When the (110) surface of alpha-CsCl (Pm-3m) (5.6 Å film) is calculated with DFT (r2SCAN), the surface formation energy is 0.18 J/m2. When GaAl5PSb3As2 (Pm, #6) is calculated with r²SCAN+D3(BJ) (remark: doubtful: it includes the strain energy of another functional's geometry), the energy of mixing ΔE_mix (reference states: GaAl5PAs5 and GaAl5PSb5, both in space group Pm) is 29.14 meV per atom. When MgNb2O6 (P-42_1m, #113) is calculated with DFT (PBEsol) (remark: doubtful: it includes the strain energy of another functional's geometry), the formation energy from the elements is -2.83 eV per atom. In the lab, MgNb2O6 (Pbcn) shows a formation enthalpy of -2576 kJ/mol (powder, DSC heat of reaction of MgO with Nb2O5). When Ga2AsSb (Pmc2_1, #26) is calculated with DFT (PBE), the volume per atom is 26.8 A^3/atom. We ran MACE-MPA-0 (machine-learned potential) on In6Al2Sb5As3 (C2, #5) and found that its bulk elastic modulus is 45 GPa. We ran DFT (PBE) on a (110)-oriented zincblende SiGe surface (F-43m, #216) (7.9 Å slab, dangling bonds saturated with H) and found that its slab thickness between the outermost non-H nuclei is 5.870 Å and its shortest distance between non-H atoms is 2.405 Å. When a neutral P vacancy defect (next to 6 Ru and 3 Zr) in ZrRuP (P31m, #157) (27-atom cell, chemical potentials of the pure elements) is calculated with DFT (r2SCAN), the formation energy E_f is 2.16 eV. When a (100) film of TaMoGe2Si2 (about 8 Å thick (on the ordered crystal's own axes), with Ti for the outermost Ge) is calculated with DFT (PBE), the electronic density of states near the Fermi level (within about 0.2 eV) is 0.668 states/eV per atom.